With PBE, we obtain for GeSiO4 (P21/c) (+2% uniaxial strain along [001]) a reciprocal of the direction-averaged inverse hole effective mass of 1.403 m0, an E(ε) − E(0) of 3.124 meV per atom and a stress along the uniaxial loading direction (positive for tension) of 5.949 GPa.
With PBE, we obtain for AlNaSi (P4/nmm) (under biaxial strain of +0.5% in the (110) plane) a D(E) averaged from about 0.2 eV below to about 0.2 eV above EF of 0.137 states/eV per atom, an E(ε) − E(0) of 0.128 meV per atom and an average of the two in-plane principal stresses (tension taken as positive) of 0.332 GPa.
With EAM (force field), we obtain for Fe2CoAl (P4/mmm) (+4.5% shear strain between [110] and [001]) (remark: doubtful: it relaxed to a cell whose proportions differ from the given one's by over 8%) an E(ε) − E(0) of 7.196 meV per atom and a stress in shear of 4.122 GPa.
Calculations on HfN3VZr (P-3m1) with PBE yield a cell volume per atom of 10.9 Å³ per atom.
Calculations on RuCuAl (F-43m) with r2SCAN (remark: doubtful) yield a Hill shear modulus of 16.38 GPa, an E_VRH of 47.49 GPa, an elastic constant C11 of 174.7 GPa, an elastic constant C12 of 148.2 GPa, an elastic constant C44 of 18.91 GPa and a Poisson's ratio (Voigt–Reuss–Hill average) of 0.450.
Calculations on BaCd2P2 (P-3m1) with HSE06@PBE yield a calculated lowest direct bandgap of 1.361 eV. Experimentally, BaCd2P2 (P-3m1) has a band gap of 1.46 eV (powder, photoluminescence).
Calculations on BrClPd (Cc) (+2% uniaxial deformation along [100]) with rev-vdW-DF2 yield an effective mass of electrons of 0.67 m0.
With MACE-MPA-0 (machine-learned potential), we obtain for B4Cr (Pnnm) a heat of formation of -0.32 eV per atom.
With r2SCAN, we obtain for a sheet of ScBiSb2Se6 an effective mass of electrons of 0.23 m0.
With MACE-MPA-0+D3(BJ) (machine-learned potential), we obtain for gray Se a cell volume per atom of 28.7 Å³ per atom. In experiments on Se (P3121), the volume is 26.10 Å³/atom (diffraction).
With PET-MAD-S 1.6+D3(BJ) (machine-learned potential), we obtain for half-Heusler GePtTi (F-43m) (under biaxial strain of +0.8% in the (001) plane) a cell volume per atom of 17.4 Å³ per atom.
Calculations on AlGa3In4N7P (Pm) (under biaxial strain of +4.5% in the (001) plane) with PBE yield a longest P bond length in the first coordination shell of 2.510 Å and a lattice strain Δd/d0 of the (001) planes of -3.386 %.